{"compound": "zinc-blende cobalt mononitride", "system": "at 9 GPa", "method": "MACE-MPA-0 (machine-learned potential)", "volume [Å³/atom]": 9.0}
{"compound": "Nb2WTaC4", "space_group": "Cm", "method": "r2SCAN+SOC", "volume [Å³/atom]": 11.3}
{"compound": "CaLa2Ga3", "space_group": "P4/mmm", "method": "r2SCAN+SOC", "volume [Å³/atom]": 26.0}
{"compound": "ordered W0.5Mo0.5Si1.75Ge0.25", "space_group": "I4mm", "system": "at 3 GPa", "method": "HSE06", "volume [Å³/atom]": 13.3}
{"compound": "Ba2V2Se2OF2", "space_group": "I4/mmm", "system": "+0.75% uniaxial strain along [100]", "method": "r²SCAN", "remark": "not the ground state", "volume [Å³/atom]": 19.4}
{"compound": "KCu3O2", "space_group": "P2", "method": "PBEsol", "volume [Å³/atom]": 15.4}
{"compound": "manganese(II) metasilicate", "space_group": "R-3", "method": "MACE-MPA-0 (machine-learned potential)", "volume [Å³/atom]": 10.0, "lab value": "MnSiO3 (P-1): volume = 11.60 Å³/atom (diffraction)"}
{"compound": "BaLaZn2Si2", "space_group": "P-3m1", "system": "biaxial ε_∥ = -1%, (0001) plane", "method": "PBEsol", "volume [Å³/atom]": 23.4}
{"compound": "MnFe2Co3", "space_group": "P4/mmm", "system": "biaxial ε_∥ = +2.4%, (110) plane", "method": "r2SCAN+rVV10", "volume [Å³/atom]": 11.8}
{"compound": "W", "space_group": "P6/mmm", "method": "PBEsol", "volume [Å³/atom]": 16.1, "lab value": "W (Im-3m): volume = 15.85 Å³/atom (298 K, diffraction)"}
{"compound": "Al5B2P2As5", "space_group": "R3m", "method": "HSE06", "volume [Å³/atom]": 19.6}
{"compound": "KZnSb", "space_group": "P-6m2", "method": "r²SCAN", "volume [Å³/atom]": 31.6, "lab value": "KZnSb (P63/mmc): volume = 31.24 Å³/atom (diffraction)"}
{"compound": "zinc-blende BP", "space_group": "F-43m", "method": "r2SCAN+D3(BJ)-ATM", "volume [Å³/atom]": 11.6, "lab value": "volume = 11.68 Å³/atom (diffraction)"}
{"compound": "TaAgAl2", "space_group": "P4/mmm", "method": "rSCAN", "volume [Å³/atom]": 16.4}
{"compound": "SrCaPt3Zn", "space_group": "R3m", "method": "HSE06", "volume [Å³/atom]": 19.3}
{"compound": "cadmium carbodiimide", "space_group": "R-3m", "method": "r2SCAN+D3(BJ)", "volume [Å³/atom]": 13.1, "lab value": "volume = 13.10 Å³/atom (diffraction)"}